Computed values

* (001) Ni₈Ga₂Sb surface [C2/m], film thickness 10.9 Å: DFT-r2SCAN work function 4.56 eV
* LaIrGe2 [Cmcm], (001) surface, 6.6 Å film: DFT-r2SCAN work function 3.95 eV
* (11-20) rhombohedral V₂O₃ surface, film thickness 7.2 Å: r²SCAN+D3(BJ)-ATM (remark: doubtful: the result may owe much to the strain of another method's geometry) work function 4.18 eV [experiment: V2O3 (R-3c): work function = 4.9 eV (average for clean surface)]
* (110) HfZrTi₂N₄ surface [P4mm], film thickness 6.6 Å: DFT-HSE06 work function 2.23 eV
* Pd₄Cu₃Ga₂, (10-10) surface slab, thickness ≈ 7 Å, indices referred to the ordered cell: HISS work function 4.41 eV
* (010) Mg₄La₂PtPd surface [Amm2], film thickness 6.4 Å: WC work function 2.65 eV
* Nb2Ru [P-3m1], (11-20) surface, 6.7 Å film: MS-PBEl work function 4.38 eV
* (100) NbWMo₂ surface [Immm], film thickness 9.5 Å: DFT-PBEsol work function 4.11 eV
* ScSb₅Se₆Te₃, substitutional As on the Te site (As_{Te}) (site 3 of 3) in a sheet, on 1 of 9 sublattice sites: DFT-r2SCAN (remark: doubtful) work function 5.04 eV
* PtPd₃Ag₂, (001) surface slab, thickness ≈ 8 Å, indices referred to the ordered cell: DFT-PBEsol work function 4.90 eV
* (110) Nb₂Co₂GaSb surface [I-42d], film thickness 4.1 Å: DFT-r2SCAN work function 4.19 eV
* (110) ScAuAg surface [I4mm], film thickness 9.9 Å: DFT-PBEsol work function 4.18 eV
* (001) YPdGa surface [Pnma], film thickness 11.3 Å: DFT-PBEsol work function 3.25 eV
* (100) Ir₃Zn surface [I4/mmm], film thickness 5.7 Å: DFT-PBEsol work function 5.39 eV
* PtSn4 [P4/nbm], (101) surface, 8.5 Å film: DFT-r2SCAN work function 4.23 eV [experiment: PtSn4 (orthorhombic PtSn4, Ccce): work function = 4.7 eV (film, (010) face, photoemission secondary electron cut-off)]
* (100) HfNbAg surface [P4/nmm], film thickness 8.5 Å: r²SCAN+D3(BJ)-ATM+SOC work function 3.66 eV
* (010) Sc₆ZnAl₅ surface [Cmmm], film thickness 14.2 Å: DFT-r2SCAN work function 3.73 eV
* ThN, (001) surface slab, thickness ≈ 13 Å, Zr substituted for the outermost Th: DFT-PBEsol work function 2.94 eV
* BaRhCu2 [R-3m], (11-20) surface, 4.3 Å film: DFT-HSE06 (remark: doubtful) work function 3.30 eV
* (100) Sc₅Bi₄Te surface [I4/m], film thickness 9.3 Å: HISS work function 3.71 eV
* CaNiGa2 [Cmcm], (110) surface, 11.2 Å film: SG4 work function 4.32 eV
* (11-20) Ta₂NbWC₂ surface [P3m1], film thickness 6.2 Å: DFT-r2SCAN work function 3.63 eV
* Ta₂NbP, (010) surface slab, thickness: approx. 14 Å, indexing: ordered cell, substitution: Mo for outermost Nb: DFT-HSE06 work function 4.71 eV
* (110) Mg₃Sc₄Cu surface [P4/mmm], film thickness 11.5 Å: DFT-HSE06 work function 3.48 eV